formula	space group	case	functional	remark	result	measured
CoSbP	P21/c	-	r²SCAN	-	volume 16 Å³/atom	-
monoclinic Pb3S2Se	#15	(0 1 0) surface plane, 19.0 Å slab	LDA	-	ionization energy 4.4 eV	-
SrLaPt2P2	P63/mmc	neutral P-on-Pt antisite, 36-atom cell	HSE06	-	density of states within about 0.4 eV of the Fermi level 0.245 states/eV per atom	-
Rb2K2CdBi2	R-3m	-	HSE06	-	calculated widest gap near the Fermi level 0.857 eV; calculated gap between filled and empty levels 0.857 eV	-
SnGeSi14C4	Pm	-	r²SCAN	-	formation energy 0.3 eV/atom	-
tetragonal NiTe (nickel monotelluride)	#87	(1 0 0) surface plane, 13.6 Å slab	optB88-vdW	doubtful: it includes the strain energy of another functional's geometry	surface energy 0.9 J/m2	-
orthorhombic europium iron oxide EuFeO3	#62	(1 0 0) surface plane, 5.3 Å slab	PBEsol	not the ground state	calculated band gap 0.0 eV	EuFeO3 (Pnma): band gap 2.39 eV (nanostructure, diffuse reflectance)
triclinic niobium sulfide Nb3S5	#1	neutral niobium monovacancy (site 2 of 6), periodic cell with 32 atoms	r²SCAN	-	mean outward shift of the defect site's first shell of neighbours -0.027 Å; largest shift of a host atom 0.140 Å	-
trigonal ZnHgSeTe	#156	(11-20) surface plane, 8.6 Å slab	HISS	-	calculated band gap 2.1 eV	-
orthorhombic tantalum niobium tungsten sulfide TaNb2WS8	#44	-	rev-vdW-DF2	-	volume 19 Å³/atom	-
rhombohedral intermetallic BaAg2Al	#166	(11-20) surface plane, 11.4 Å slab	MACE-MPA-0 (machine-learned potential)	-	surface energy 0.6 J/m2	-
monoclinic NbAs2 (niobium diarsenide)	#12	molybdenum substitutional on niobium, substitution level 1/16	HSE06	-	calculated gap between filled and empty levels 0.000 eV	-
cubic intermetallic TaNi5	#216	neutral nickel monovacancy (16-fold site), 24-site supercell, μ_Ni at the Ni-rich limit	PBEsol	-	formation energy 2.2 eV	-
rhombohedral intermetallic MgScPd4Sn2	#166	neutral tin monovacancy, periodic cell with 32 atoms	PBEsol	-	density of states within about 0.4 eV of the Fermi level 0.431 states/eV per atom	-
monoclinic magnesium mercury selenide MgHgSe2	#8	-	DD-r²SCANH	-	calculated band gap 1.7 eV	-
Rb2SiH5F	I4mm	-	PBEsol	-	elastic Debye temperature 254.5 K	-
V3Co2Ga2	R-3m	-	r²SCAN	-	density of states within about 0.4 eV of the Fermi level 0.630 states/eV per atom; spin polarisation near the Fermi level 23.09 %; largest spin moment on one atom 1.149 μB	-
hexagonal intermetallic CrRh3	#187	(11-20) surface plane, 5.3 Å slab	r²SCAN	-	density of states within about 0.2 eV of the Fermi level 1.463 states/eV per atom	-
Zr8NO2	-	(10-10) film, about 12 Å thick (on the ordered crystal's own axes), with Se for the outermost O	HSEsol	-	calculated band gap 0.0 eV	-
hexagonal intermetallic Ba4Rh2AuZn	#187	neutral zinc monovacancy, 32 atoms per supercell, pure elements as reference	HSE06	doubtful: it includes the strain energy of another functional's geometry	formation energy 0.9 eV	-
distorted perovskite strontium hafnium sulfide	-	(1 0 0) surface plane, 14.1 Å slab	HSE06	-	surface energy 0.6 J/m2	-
BiInO3	R3c	-	PBEsol	-	volume 14 Å³/atom	BiInO3 (Pna21): volume 13.99 Å³/atom (diffraction)
monoclinic Hf8C4N3	#12	neutral hafnium monovacancy (next to 2 C and 3 N), periodic cell with 30 atoms	r²SCAN	-	mean outward shift of the defect site's first shell of neighbours 0.101 Å; largest shift of a host atom 0.118 Å	-
orthorhombic Hf4Cu2YLaN8	#38	-	HSE06	-	density 9.945 g/cm³; mean distance to the nearest neighbour 2.097 Å; lattice constant a 11.15 Å; lattice constant b 3.268 Å; lattice constant c 10.82 Å; mean distance from La to its 2 nearest neighbours 2.381 Å	-